According to DFT-PBEsol, a neutral nitrogen self-interstitial (Nᵢ) in beta-Ge₃N₄ (28-atom simulation cell) has a total magnetization of the cell of 1 μ_B and a maximum site-projected spin moment of 0.171 μ_B.
At the DFT-PBE level, a phosphorus-on-silicon substitution (P_Si) in Ge5 Si1 (Cm) (biaxially strained by +1.5% in the (112̄0) plane ({110} in cubic notation), substituted fraction 1/4) shows an energy of substitution of 0.16 eV.
According to DFT-PBEsol, Pb1 Se3 Sn2 (112̄0) (P3̄m1) (slab thickness = 4.2 Å) has a mean nearest-neighbour (NN) spacing of 2.748 Å, a film thickness measured between the outermost atomic centers of 2.143 Å and a shortest interatomic distance of 2.731 Å.
According to PET-OMat-S (machine-learned potential), a neutral germanium-on-silicon antisite defect (Ge_Si) in Ge6 Si1 (C2/m) (56-atom host supercell, Si-rich regime) has a formation energy E_f of -0.09 eV.
According to DFT-PBE, ZnCdAl4O8 (F-43m) has a length of lattice vector a of 8.337 Å.
At the DFT-HSE06 level, a (112̄0) slab of Mo1 N1 (thickness t ≈ 9 Å) shows a calculated E_gap of 0.00 eV.
At the DFT (LDA) level, chalcopyrite CuGaSe₂ (110) (I4̄2d) (slab thickness = 7.9 Å) shows a calculated E_gap of 1.23 eV. As measured, bulk CuGaSe2 (chalcopyrite, I-42d) has a band gap of 1.7 eV (298 K).
According to DFT (LDA), Ag1 Au1 S1 Se1 (R3m) (remark: without LO-TO splitting) has a maximum zone-center phonon frequency (no LO-TO splitting) of 287 cm-1.
At the DFT-PBE level, a neutral gallium monovacancy (V_Ga) (site 2 of 4) in Al2 Ga4 N5 P1 (P3m1) (vs. pure elements, 36 atoms/cell) shows a formation energy E_f of 3.96 eV.
According to DFT-PBEsol, Al1 O4 Ta1 (010) (Pbcn) (slab thickness = 5.6 Å) has an E_surf of 0.94 J m⁻².
At the HSE06@PBE level, a neutral nitrogen self-interstitial (Nᵢ) in ordered Ga₀.₂₅Al₀.₇₅N (P4̄2m) (biaxially strained by -3% in the (001) plane, cell of 32 atoms) (remark: doubtful) shows a calculated largest spacing between adjacent energy levels near the Fermi level of 1.726 eV. In experiments on Ga0.25Al0.75N (alloy, wurtzite, P63mc), the band gap is 5.25 eV (film, 300 K, deep-UV photoluminescence).
At the DFT-PBE level, the (11-20) surface of Si2GeSn (P3m1) (6.1 Å film, hydrogen-capped) shows an EA of 3.23 eV.
At the PET-OMat-S (machine-learned potential) level, Ge substituting for Ga in ScInGa2O6 (P-3m1) (1 in 6) shows an energy of substitution of 1.36 eV.
At the AM05 level, the (100) surface of LaNi2Ge2 (I4/mmm) (4.2 Å film) shows an electronic density of states near the Fermi level (within about 0.2 eV) of 0.849 states/eV per atom.
According to DFT-r2SCAN, the (100) surface of In5PAs4 (I-4m2) (6.4 Å film) has a valence band maximum below the vacuum level of 5.16 eV.
At the revPBE level, GeSi2N4 (P21/m) shows a calculated lowest direct bandgap of 3.921 eV.
At the AM05 level, neutral carbon in an interstitial position (Cᵢ) in β-MoGe₂ (I4/mmm) (27-atom host supercell, Ge-rich regime) (remark: doubtful: it includes the strain energy of another functional's geometry) shows a formation energy E_f of 3.28 eV.
At the DFT-r2SCAN level, Cl6 Cs1 Pt1 Rb1 (F4̄3m) shows a volume per atom of 29.2 Å^3/atom.
According to DFT-PBE, a tin-on-indium substitution (Sn_In) in F3 In1 (R3̄c) (1 out of 8) (remark: doubtful) has a ⟨dNN⟩ (dopant site, 6-fold coordination) of 2.098 Å.
According to DFT-PBE, hexagonal WO₃ (112̄0) (P6/mmm) (slab thickness = 5.0 Å) has a work function φ of 5.85 eV. Experimentally, WO3 (phase not stated) has a work function of 6.7 eV (approximate, oxide layer formed on WSe2).
At the DFT-r2SCAN level, the (11-20) surface of MoSiC2 (P3m1) (6.2 Å film) shows an electronic density of states near the Fermi level (within about 0.2 eV) of 0.284 states/eV per atom.
According to optB88-vdW, Ag1 Cu1 In4 (Cmme) (remark: doubtful: it includes the strain energy of another functional's geometry) has an enthalpy of formation of 0.04 eV atom⁻¹.
According to DFT-HSE06, a lead-on-bismuth substitution (Pb_Bi) in a sheet of Bi1 S1 Sb1 Te2 (1 out of 4) (remark: doubtful) has a work function φ of 5.42 eV.
At the DFT-PBE level, Fe1 Pd1 V2 (110) (P4/mmm) (slab thickness = 3.8 Å) (remark: doubtful) shows a work function φ of 4.50 eV.
According to DFT (LDA), a two-dimensional crystal of Bi2 S1 Sb2 Te5 (Pm) (3L) (remark: doubtful) has a valence band maximum below the vacuum level of 5.45 eV.
At the SevenNet-0+D3(BJ) (machine-learned potential) level, a neutral tantalum monovacancy (V_Ta) in K1 O3 Ta1 (Pm3̄m) (vs. pure elements, 35 atoms/cell) shows a formation energy E_f of 17.31 eV.
At the DFT-PBEsol level, ordered Mg₀.₅Zn₀.₅O (110) (P4/mmm) (slab thickness = 10.7 Å) shows a valence band maximum below the vacuum level of 4.70 eV.
According to PET-MAD-S 1.6 (machine-learned potential), a neutral Sn vacancy in SnGe (F-43m) (32-atom cell, Sn-rich) has a formation energy E_f of 2.92 eV.
At the vdW-DF2 level, Ge1 O4 Ti1 (010) (Cmmm) (slab thickness = 9.8 Å) (remark: doubtful: it includes the strain energy of another functional's geometry) shows an E_surf of 1.11 J m⁻².
At the DFT-PBE level, neutral oxygen in an interstitial position (Oᵢ) in defect chalcopyrite ZnIn₂Se₄ (35-atom supercell at -1% equibiaxial strain parallel to (001), pure elements as reservoirs) shows a formation energy E_f of -0.13 eV.
According to revPBE, ilmenite CdSnO₃ (112̄0) (slab thickness = 8.2 Å) has an EA of 5.18 eV.
According to DFT-r2SCAN, AuCo3Sn4 (P2/m) has an electronic density of states near the Fermi level (within about 0.4 eV) of 0.677 states/eV per atom.